{"formula": "Ca2RhPd3Sn4", "sg": "No. 115", "xc": "DFT-r2SCAN", "plasma frequency [eV]": 4.43, "rms Fermi velocity [×10⁵ m/s]": 5.57, "resistivity times mean free path [×10⁻¹⁶ Ω m²]": 15.3, "lowest plasma frequency [eV]": 2.27, "highest plasma frequency [eV]": 5.18, "resistivity times mean free path along best axis [×10⁻¹⁶ Ω m²]": 11.2}
{"formula": "La3RuC3", "sg": "Cmcm", "xc": "DFT-r2SCAN", "unscreened plasma energy of free electrons [eV]": 1.96, "least unscreened plasma energy over polarisations [eV]": 1.39, "lowest plasmon [eV]": 12.21, "sunlight absorbed by an opaque piece [%]": 55, "daylight through a 10 nm film [%]": 30, "width of hyperbolic range [eV]": 0.00}
{"formula": "TcO(SO4)", "sg": "C2/c", "xc": "DFT-r2SCAN", "energy above hull [meV/atom]": 0.0, "cohesive energy [eV/atom]": 4.79, "density [g/cm³]": 4.06}
{"formula": "Mg2RhSi3", "sg": "No. 194", "xc": "DFT-r2SCAN", "absorption of a small sphere in water (400 to 700 nm) [μm²/μm³]": 9.1, "absorption of a small sphere in water (700 to 1350 nm) [μm²/μm³]": 3.5}
{"formula": "TmBiCl6", "sg": "No. 5", "xc": "r2SCAN+rVV10", "remark": "4f levels left out", "energy above hull [meV/atom]": 12, "density [g/cm³]": 4.11, "formation energy with spin-orbit coupling [eV/atom]": -1.899}
{"formula": "K2VBr4Cl2", "sg": "No. 12", "xc": "DFT-HSE06", "calculated least direct gap [eV]": 1.80}
{"formula": "C16H14MnN8", "sg": "No. 14", "xc": "r2SCAN+rVV10", "formation energy [eV per atom]": 0.00}
{"formula": "copper(II) niobate", "sg": "No. 12", "xc": "r2SCAN+U", "volume [Å³ per atom]": 12.1, "observed": "CuNb2O6 (Pbcn): volume = 11.26 Å³/atom (diffraction)"}
{"formula": "LiSr3OsO6", "sg": "R-3c", "xc": "DFT-r2SCAN", "volume [Å³ per atom]": 13.7}
{"formula": "Ta2Nb2C3", "sg": "C2/m", "xc": "DFT-r2SCAN", "remark": "metallic, and in good metals electrons carry most of the heat", "electronic thermal conductivity by Wiedemann Franz at 300 K (PBEsol) [W/(m K)]": 37, "bulk over shear modulus": 1.70, "longitudinal sound speed [km/s]": 6.55, "transverse sound speed [km/s]": 3.76, "mean sound speed [km/s]": 4.17, "Debye temperature [K]": 536, "minimum lattice thermal conductivity [W/(m K)]": 1.5}
{"formula": "PrAuGe", "sg": "No. 186", "xc": "DFT-r2SCAN", "electrons per atom (filled shells, Pr 5d)": 2.1, "band centre from the Fermi level (filled shells, Pr 5d) [eV]": -2.85, "electrons per atom (filled shells, Au 5d)": 9.5, "band centre from the Fermi level (filled shells, Au 5d) [eV]": -5.36, "electrons per atom (filled shells, Ge 4s)": 1.5, "band centre from the Fermi level (filled shells, Ge 4s) [eV]": -8.90}
{"formula": "HgTeCl", "sg": "No. 12", "xc": "r2SCAN + SOC", "valence spin splitting [meV]": 0.00, "valence spin splitting coefficient α [eV Å]": 0.00, "conduction spin splitting [meV]": 0.00, "conduction spin splitting coefficient α [eV Å]": 0.00}
{"formula": "IrPtCu2", "sg": "No. 166", "xc": "DFT-r2SCAN", "site moments (Ir) [μB]": 0.30, "site moments (Cu) [μB]": 0.04}
{"formula": "BaIn2Te4", "sg": "No. 97", "xc": "r2SCAN+rVV10", "nearest neighbours (In–Te) [Å]": 2.82, "nearest neighbours (Ba–Te) [Å]": 3.62}
{"formula": "Ti6C2ON3", "sg": "No. 12", "xc": "DFT-r2SCAN", "formation energy [eV per atom]": -1.82}
{"formula": "Rb2SrCaCl6", "sg": "No. 14", "xc": "r2SCAN+rVV10", "hole mass (at 5° from a) [m_e]": 12, "hole mass (at 5° from the normal to the ab plane) [m_e]": 14, "hole mass (along b) [m_e]": 16}